DFT results

formula & space group & case & method & remark & result & measured \\
\hline
Mg$_{2}$LaHg$_{2}$ & Fmmm, no. 69 & - & optB86b-vdW & - & density of electronic states g(E) within roughly 0.4 eV on either side of the Fermi level 0.712 states/eV per atom & - \\
magnetite (Fe$_{3}$O$_{4}$) & - & P = 10 GPa & hybrid DFT (HSE06) & - & density of electronic states g(E) within roughly 0.4 eV on either side of the Fermi level 0.213 states/eV per atom; spin polarisation near the Fermi level -100 % & - \\
BaHfSb$_{2}$ & C2/m, no. 12 & - & DFT (LDA) & - & density of electronic states g(E) within roughly 0.4 eV on either side of the Fermi level 0.285 states/eV per atom & - \\
LuWO4 & P2/c & - & hybrid DFT (HSE06) & - & density of electronic states g(E) within roughly 0.4 eV on either side of the Fermi level 0.221 states/eV per atom & - \\
ordered Sn$_{0.875}$Ge$_{0.125}$ & I$\bar{4}$2m, no. 121 & - & hybrid DFT (HSE06) & - & density of electronic states g(E) within roughly 0.4 eV on either side of the Fermi level 0.413 states/eV per atom; highest zone-center phonon frequency of the computed cell 148.6 1/cm; ΔH$_{mix}$ from the I41/amd end members Sn and Ge 13.00 meV/atom & - \\
LaAgMg$_{5}$ & P4/mmm, no. 123 & - & hybrid DFT (HSE06) & - & density of electronic states g(E) within roughly 0.4 eV on either side of the Fermi level 0.646 states/eV per atom; highest zone-center phonon frequency of the computed cell 221.8 1/cm & - \\
Ir$_{6}$Zn$_{3}$Al$_{2}$Ga & Immm, no. 71 & - & DFT (LDA) & - & density of electronic states g(E) within roughly 0.4 eV on either side of the Fermi level 0.317 states/eV per atom & - \\
MgRuO4 & Pnc2 & - & DFT (r2SCAN) & - & density of electronic states g(E) within roughly 0.4 eV on either side of the Fermi level 0.629 states/eV per atom & - \\
Ba$_{2}$PtI & P2$_{1}$/m, no. 11 & - & DFT-PBEsol & - & density of electronic states g(E) within roughly 0.4 eV on either side of the Fermi level 0.505 states/eV per atom; G$_{VRH}$ 12.78 GPa; VRH Young's modulus 33.59 GPa; highest zone-center phonon frequency of the computed cell 115.0 1/cm; Voigt-Reuss-Hill Poisson ratio ν$_{VRH}$ 0.314; aggregate compressional wave velocity V$_{P}$ 2.579 km/s & - \\
La4Ga2SiGe5 & C2 & - & hybrid DFT (HSE06) & - & density of electronic states g(E) within roughly 0.4 eV on either side of the Fermi level 0.330 states/eV per atom & - \\
In$_{7}$N$_{3}$Sb$_{4}$ & R3, no. 146 & - & v2-sregTM & - & density of electronic states g(E) within roughly 0.4 eV on either side of the Fermi level 0.218 states/eV per atom & - \\
TiNbMoAl & P4mm, no. 99 & - & hybrid DFT (HSE06) & - & density of electronic states g(E) within roughly 0.4 eV on either side of the Fermi level 0.374 states/eV per atom & - \\
ScAu & P4/nmm, no. 129 & - & hybrid DFT (HSE06) & - & density of electronic states g(E) within roughly 0.4 eV on either side of the Fermi level 0.703 states/eV per atom & - \\
AgSO$_{4}$ & P$\bar{1}$, no. 2 & (010)-plane biaxial strain: -1.5% & DFT-PBEsol & - & density of electronic states g(E) within roughly 0.4 eV on either side of the Fermi level 0.316 states/eV per atom; energy relative to the unstrained structure 0.734 meV/atom; average in-plane stress (tensile positive) -0.565 GPa & - \\
Pt$_{2}$InF$_{8}$ & C2/m, no. 12 & (010)-plane biaxial strain: +2% & DFT (LDA) & - & density of electronic states g(E) within roughly 0.4 eV on either side of the Fermi level 0.251 states/eV per atom & - \\
Sr$_{3}$CaAg$_{6}$In$_{2}$ & Pm, no. 6 & - & DFT (r2SCAN) & - & density of electronic states g(E) within roughly 0.4 eV on either side of the Fermi level 0.518 states/eV per atom; highest zone-center phonon frequency of the computed cell 153.9 1/cm; energy of mixing ΔE$_{mix}$ (reference states: Sr$_{2}$Ag$_{3}$In and Ca$_{2}$Ag$_{3}$In, both in space group Cm) 2.777 meV/atom & - \\
As$_{4}$Se$_{7}$ & P$\bar{1}$, no. 2 & - & rVV10 & - & density of electronic states g(E) within roughly 0.4 eV on either side of the Fermi level 0.289 states/eV per atom; G$_{VRH}$ 9.62 GPa; VRH Young's modulus 25.28 GPa; Voigt-Reuss-Hill Poisson ratio ν$_{VRH}$ 0.314 & - \\
NbPdGa & Fmm2, no. 42 & - & r²SCAN+D3(BJ) & - & density of electronic states g(E) within roughly 0.4 eV on either side of the Fermi level 0.381 states/eV per atom & - \\
In$_{4}$BiSb$_{3}$ & I4mm, no. 107 & - & DFT (r2SCAN) & doubtful: it relaxed to a cell whose proportions differ from the given one's by over 8% & density of electronic states g(E) within roughly 0.4 eV on either side of the Fermi level 0.340 states/eV per atom; highest zone-center phonon frequency of the computed cell 156.9 1/cm; energy of mixing ΔE$_{mix}$ (reference states: InBi and InSb, both in space group P4/nmm) 1.040 meV/atom & - \\
NiWB$_{2}$ & Pm, no. 6 & - & HISS & - & density of electronic states g(E) within roughly 0.4 eV on either side of the Fermi level 0.258 states/eV per atom; highest zone-center phonon frequency of the computed cell 773.7 1/cm & - \\
pyrochlore Lu$_{2}$V$_{2}$O$_{7}$ & - & - & DFT-PBEsol & - & density of electronic states g(E) within roughly 0.4 eV on either side of the Fermi level 0.479 states/eV per atom; spin polarisation near the Fermi level 97.79 %; highest spin magnetic moment among all atomic sites 0.865 μB & ordered moment = 0.95 μB (powder, for V, 5 K, SQUID saturation moment per V) \\
Ti3NbSi8 & Cm & - & vdW-DF & - & density of electronic states g(E) within roughly 0.4 eV on either side of the Fermi level 0.356 states/eV per atom & - \\
Mg$_{2}$HfIn & C2/m, no. 12 & - & HSE12s & - & density of electronic states g(E) within roughly 0.4 eV on either side of the Fermi level 0.363 states/eV per atom & - \\
FeVO$_{4}$ & F222, no. 22 & fixed FeNbO$_{4}$ cell & rev-vdW-DF2 & - & density of electronic states g(E) within roughly 0.4 eV on either side of the Fermi level 0.284 states/eV per atom; highest spin magnetic moment among all atomic sites 3.699 μB & unstrained FeVO4 (P-1): ordered moment = 4.51 μB (for Fe, the largest of three sites, along the ellipse's major axis, at 2 K, by neutron diffraction) \\
orthorhombic Cu2HgSnTe2Se2 & Fmm2, #42 & - & DFT (r2SCAN) & - & density of electronic states g(E) within roughly 0.4 eV on either side of the Fermi level 0.157 states/eV per atom; highest zone-center phonon frequency of the computed cell 207.9 1/cm; energy of mixing ΔE$_{mix}$ (reference states: Cu$_{2}$HgSnTe$_{4}$ and Cu$_{2}$HgSnSe$_{4}$, both in space group I$\bar{4}$2m) 16.69 meV/atom & - \\
MoRuRhSi & I4/mmm, no. 139 & - & MS-PBEl & - & density of electronic states g(E) within roughly 0.4 eV on either side of the Fermi level 0.388 states/eV per atom & - \\
CdSnAsSb & Cm & - & hybrid DFT (HSE06) & - & density of electronic states g(E) within roughly 0.4 eV on either side of the Fermi level 0.047 states/eV per atom & - \\
La6P4SeS & C2/m & - & DFT-PBEsol & - & density of electronic states g(E) within roughly 0.4 eV on either side of the Fermi level 0.311 states/eV per atom; G$_{VRH}$ 45.21 GPa; VRH Young's modulus 114.0 GPa; highest zone-center phonon frequency of the computed cell 272.1 1/cm; energy of mixing ΔE$_{mix}$ (reference states: La$_{3}$P$_{2}$S and La$_{3}$P$_{2}$Se, both in space group P$\bar{3}$m1) 2.671 meV/atom; Voigt-Reuss-Hill Poisson ratio ν$_{VRH}$ 0.261 & - \\
NbAl$_{3}$ & R$\bar{3}$m, no. 166 & - & DFT-PBEsol & - & density of electronic states g(E) within roughly 0.4 eV on either side of the Fermi level 0.548 states/eV per atom; G$_{VRH}$ 73.02 GPa; VRH Young's modulus 184.6 GPa; highest zone-center phonon frequency of the computed cell 347.1 1/cm; Voigt-Reuss-Hill Poisson ratio ν$_{VRH}$ 0.264; aggregate compressional wave velocity V$_{P}$ 7.014 km/s & - \\
PtNiRu$_{2}$ & P4/mmm, no. 123 & - & DFT (r2SCAN) & - & density of electronic states g(E) within roughly 0.4 eV on either side of the Fermi level 1.471 states/eV per atom; highest zone-center phonon frequency of the computed cell 246.7 1/cm & - \\
Ga$_{2}$SbBi & I$\bar{4}$2d, no. 122 & - & DFT-PBEsol & - & density of electronic states g(E) within roughly 0.4 eV on either side of the Fermi level 0.073 states/eV per atom & - \\
PdB2O4 & C2/c & on the lattice of ZnB2O4 & r²SCAN+rVV10 & - & density of electronic states g(E) within roughly 0.4 eV on either side of the Fermi level 0.326 states/eV per atom & - \\